Simulation summary

orthorhombic SiC (silicon carbide) (Imm2), +0.8% biaxial strain in the (100) plane; DFT (r2SCAN); average volume per atom 11.0 Å3/atom; vs measured: unstrained SiC (R3m): volume = 10.33 Å³/atom (diffraction)
1:2 ordered perovskite barium calcium tantalate, +3% shear strain between [1-100] and [11-20]; DFT (r2SCAN) (remark: without LO-TO splitting); highest Γ-point phonon frequency 829 cm^-1
monoclinic ZnSn2PbS4 (Cm), +3% biaxial strain in the (100) plane, other dimensions held; DFT-PBEsol; lowest zone-center optical phonon frequency (negative if imaginary) 42.80 cm^-1
tetragonal TiAg2CdS4 (I-4); DFT (r2SCAN) (remark: without LO-TO splitting); highest Γ-point phonon frequency 401 cm^-1
cubic CdZn3S4 (P-43m); WC; calculated E_gap 1.61 eV; vs measured: Cd0.25Zn0.75S (alloy, P63mc): band gap = 3.2 eV (film, optical absorption)
hexagonal Ga3Ti4 (P6/mmm); DFT (r2SCAN); theoretical density 6.105 g/cm^3; avg. NN distance rNN 2.548 angstrom; cell length a 5.091 angstrom; c 4.854 angstrom; average distance from the Ga site to its 12 nearest neighbors 2.747 angstrom
monoclinic PtLi2K2O4 (C2/m), +1% uniaxial strain along [001], other dimensions held; hybrid DFT (HSE06); calculated minimum direct band gap 3.309 eV; elastic strain energy 0.469 meV per atom; uniaxial stress σ (positive in tension) 1.228 GPa
NiSi2 (Fm-3m), -2.25% biaxial strain in the (110) plane, other dimensions held; DFT (r2SCAN); avg. NN distance rNN 2.287 angstrom; d_min(Ni–first shell) 2.287 angstrom; longest Ni bond length in the first coordination shell 2.306 angstrom
cubic NbCrBa2O6 (Fm-3m); DFT (r2SCAN) (remark: not the ground state); ΔHf -3.05 eV/atom
tetragonal FeLiBr4 (I-4), on the lattice of LiFeCl4; DFT (r2SCAN); highest spin magnetic moment among all atomic sites 3.841 μB
trigonal RhSrO6I (P312); PBEsol+U; average volume per atom 14.0 Å3/atom
tetragonal SnMg3S4 (P4/mmm), +1.8% shear strain between [100] and [001]; DFT-PBEsol; lowest zone-center optical phonon frequency (negative if imaginary) 65.51 cm^-1
orthorhombic AgNa2Sb (Cmcm); PET-OMAD-S+D3(BJ) (machine-learned potential); ΔHf -0.32 eV/atom
Cd6S5Se (P31m); MS2 (remark: doubtful: it includes the strain energy of another functional's geometry); ΔHf -0.61 eV/atom
rhombohedral BaB2HfO6 (R-3), -1% uniaxial strain along [11-20]; rev-vdW-DF2; calculated minimum direct band gap 4.921 eV
Ru3NiSi2 (P-4m2); SCAN+rVV10; average volume per atom 13.8 Å3/atom